Simulation summary

compound, space group, system, functional, remark, result, expt.
Sr4Hg5La, P4/mmm, -, DFT-HSE06, -, volume per atom 31.7 Å^3/atom, -
MnPd4Ag, P-1, -, MACE-MPA-0 (machine-learned potential), -, B0 135 GPa, -
nitrogen (N), P-1, "ε_[010] = +0.75%, uniaxial", r2SCANh, -, theoretical smallest direct gap 8.701 eV, "N2 (Pa-3): optical gap 8.5 eV (film, 6 K, VUV absorption)"
CdMg5, P-62m, -, PET-MAD-S 1.6 (machine-learned potential), -, B0 41 GPa, -
PbSb2O6-type manganese antimonate, -, -, MS2, -, maximum local spin moment 4.564 Bohr magnetons, "MnSb2O6 (P321): ordered moment 4.12 μB (for Mn, 6 K, neutron powder diffraction)"
Cs2SrZn2S4, C2/m, -, MVS, -, theoretical smallest direct gap 3.405 eV, -
Ti2V4MoWGe4, Cm, -, DFT-r2SCAN, -, formation energy per atom -0.13 eV atom⁻¹, -
Cd4S2SeTe, P-4m2, -, PBEsol+D3(BJ), -, me* 0.06 m₀, -
PbCrS2, P4/nmm, -, DFT-PBEsol, -, N(E) within ~0.2 eV of EF 0.395 states/eV per atom; spin polarization near the Fermi level -27.26 %; maximum local spin moment 3.132 Bohr magnetons; uniaxial magnetocrystalline anisotropy constant Ku (positive for easy axis) -0.043 MJ/m³; orbital moment m_orb of the most strongly magnetic element -0.019 Bohr magnetons, -
K5AuBi2, R-3m, -, rev-vdW-DF2, -, theoretical smallest direct gap 0.438 eV, -
HgSiSe, P3m1, at 2 GPa, DFT-PBEsol, -, ΔV/V -3.912 %, -
Ni2Cu4Al7Sn, Pm, -, DFT-r2SCAN, -, "theoretical density 5.657 g/cm3; average nearest-neighbour interatomic distance 2.462 angstrom; a-axis lattice constant 5.108 angstrom; b 4.042 angstrom; unit-cell parameter c 9.952 angstrom; ∠(a, c) of the conventional cell 104.0 deg", -
Fe4GaGe3, R3, -, DFT-PBEsol, -, formation energy per atom -0.20 eV atom⁻¹, -
fluorite-type tin dioxide, Fm-3m, -, DFT-r2SCAN, -, volume per atom 10.9 Å^3/atom, SnO2 (P42/mnm): volume 11.91 Å³/atom (diffraction)
La2NP, P4/nmm, at 2 GPa, DFT-HSE06, -, theoretical VBM–CBM gap 0.38 eV, -
ScPO4, P6222, -, DFT-r2SCAN, -, theoretical VBM–CBM gap 5.70 eV, "ScPO4 (I41/amd): optical gap 7.0 eV (single crystal, excitonic)"
Mg4IrPdIn2, P-6m2, -, optB88-vdW, -, N(E) within ~0.2 eV of EF 0.504 states/eV per atom, -
Ti2Pd3NiGe3, Amm2, (001) in-plane biaxial strain of -1.5%, DFT-r2SCAN, -, "N(E) within ~0.2 eV of EF 0.852 states/eV per atom; strain energy 5.311 meV atom⁻¹; average in-plane normal stress (+ tensile, − compressive) -3.678 GPa", -
Co5Ni, Cmmm, -, EAM (force field), -, minimum optical phonon frequency ω_min at the Γ point (imaginary modes negative) 178.2 1/cm, -
ScTiCu4Ga2, P4/mmm, -, MACE-MPA-0 (machine-learned potential), -, minimum optical phonon frequency ω_min at the Γ point (imaginary modes negative) -45.75 1/cm, -
AgYS2O8, C2/m, -, DFT-r2SCAN, doubtful, harmonic average of the effective mass of holes over crystal directions 3.305 m₀, -
HfSn3S6Te2, P3m1, -, r2SCAN-L, -, N(E) within ~0.4 eV of EF 0.187 states/eV per atom, -
ZnHgSSe, P2/m, -, WC, -, N(E) within ~0.2 eV of EF 0.279 states/eV per atom, -
Co3AuAl4, P3m1, -, r2SCAN+rVV10, -, polycrystalline shear wave velocity 2.366 km s⁻¹; Debye temperature from elastic constants 331.0 K, -